Simulation summary

crystal, symmetry, method, remark, result, measured
C₄H₄N₈, P2₁/c, r2SCAN+rVV10, -, average electron effective mass 5.90 m_0, -
gadolinium tetraboride, P4/mbm, DFT-r2SCAN, -, rigidity modulus 155 GPa; elastic modulus 362 GPa; Poisson's ratio 0.17; ρ_calc 6.47 g/cm3; modulus of hydrostatic compression 182 GPa; Ranganathan–Ostoja-Starzewski anisotropy index 0.27, "Young's modulus 380 GPa, density 6.48 g/cm³, bulk modulus 177.2 GPa (powder, 295 K, diamond-cell XRD to 10 GPa)"
Rb₂Pm₂PaS₆, C2/m, r2SCAN+rVV10, -, minimum Pa–S interatomic distance 2.74 Å; minimum Pm–S interatomic distance 2.82 Å; minimum Rb–S interatomic distance 3.35 Å, -
Sr₂PtAs₃, Fmmm, r2SCAN+rVV10, -, formation energy per atom -0.98 eV per atom, -
Tl₃SrMn₂Cl₉, P3̄m1, r2SCAN+U+rVV10, -, volume per atom 28.1 Å3/atom, -
Na₆HF₅, C2/m, DFT-r2SCAN, -, m_e* (DOS) 2.4 m_0; effective density of states in the conduction band at 300 K 9.5e+19 cm⁻³; spacing of the two lowest CBs 1.67 eV; hole effective mass 9.8 m_0; effective hole mass for density of states calculations 12 m_0; effective density of states in the valence band at 300 K 1e+21 cm⁻³, -
Ba₃AsBr₂, Immm, r2SCAN+rVV10, -, DOS at the Fermi level 0.36 per eV per atom, -
CaAgAuZn₂, Imm2, DFT-r2SCAN, -, unscreened free-carrier plasma energy ħω_p 6.07 eV; lowest plasmon energy 8.50 eV; quasi-static Q_LSPR (−ε_1/ε_2) at 633 nm 1.8; solar absorptivity of the opaque material 22 %; luminous transmittance of a 10 nm thick film 36 %; hyperbolic window width 0.00 eV, -
Zr₃Pd₂Zn, P4mm, DFT-r2SCAN, "metallic, and in good metals electrons carry most of the heat", K/G 2.92; longitudinal wave velocity 4.80 km s⁻¹; transverse speed of sound 2.33 km s⁻¹; average acoustic velocity 2.62 km s⁻¹; Debye temperature θ_D 294 K; theoretical minimum κ_L 0.75 W/mK, -
PbInNpCl₆, P3̄1c, r2SCAN+rVV10, -, formation energy per atom -1.73 eV per atom, -
Tl4Mg3Cl10, I4/mmm, r2SCAN+rVV10, -, formation energy per atom -1.76 eV per atom, -
NbVPd2, P4/mmm, DFT-r2SCAN, -, imaginary part of the dielectric constant due to interband transitions at 3 eV 16; imaginary part of the dielectric constant due to interband transitions at 5 eV 10, -
bismuth vanadium tetraoxide, C2/c, DFT-HSE06, -, computed minimum direct band gap 4.52 eV; computed band gap including spin-orbit coupling 4.03 eV; computed min. direct gap (incl. SOC) 4.06 eV, -
CdNpF₆, R3̄, r2SCAN shifted to the HSE06 gap, -, direct absorption edge (α = 1 μm⁻¹) 4.43 eV; computed absorption edge offset above E_g 0.18 eV; direct absorption edge (α = 10 μm⁻¹) 7.47 eV; α at 589 nm (direct transitions only) 0.00 per μm; ideal PCE at 0.5 μm absorber thickness (direct transitions only) 0.0 %, -
NaLiPtO3, P21/m, DFT-r2SCAN, -, hole mass m_h at 18 degrees from [101] 3.3 m_0; hole effective mass along b 4.5 m_0; hole effective mass along [101̄] 11 m_0, -
CaIrP, P213, DFT-r2SCAN, -, ⟨q_Bader⟩(Ca) 1.43 e; ⟨q_Bader⟩(Ir) -1.01 e; ⟨q_Bader⟩(P) -0.42 e, -
Hf₂Pd, I4/mmm, DFT-r2SCAN, -, volume per atom 19.3 Å3/atom, volume 19.48 Å³/atom (diffraction)
Ti₂Co₃Pt₃, Pmmm, DFT-r2SCAN, -, ⟨q_Bader⟩(Ti) 1.55 e; ⟨q_Bader⟩(Co) 0.00 e; ⟨q_Bader⟩(Pt) -1.03 e, -
CsHf₂Cl₉, P2/c, r2SCAN+rVV10, -, number of 5p electrons per cesium atom in filled states 6.0; mean energy of the filled cesium 5p states measured from the valence band edge -5.74 eV; number of 5d electrons per hafnium atom in filled states 2.4; number of 3p electrons per chlorine atom in filled states 5.4; mean energy of the filled chlorine 3p states measured from the valence band edge -1.40 eV, -
MnRh₄CuAl₂, P4/mmm, DFT-r2SCAN, -, magnetic moment per atom 0.00 μB per atom, -
KVMoF₆, P312, r2SCAN+U, -, zz component of the F electric-field-gradient tensor in its principal axis system 6.24 ×10²¹ V/m²; asymmetry parameter η of the F EFG tensor 0.99, -
divanadium pentoxide, Cc, DFT-r2SCAN, -, bulk modulus B_0 33 GPa, V2O5 (Pmmn): bulk modulus 50 GPa
Sc₄C₂SbSe, P6̄m2, DFT-r2SCAN, -, optical absorption per unit volume of a small spherical particle in water between 400 and 700 nm 18 μm²/μm³; optical absorption per unit volume of a small spherical particle in water between 700 and 1350 nm 7.0 μm²/μm³, -
Dy₃CoAlS₇, P6₃, DFT-r2SCAN, 4f levels left out, convex hull distance ΔE_hull 27 meV/atom; ρ_calc 5.44 g/cm3; net non-4f magnetic moment 0.00 μB per formula unit, -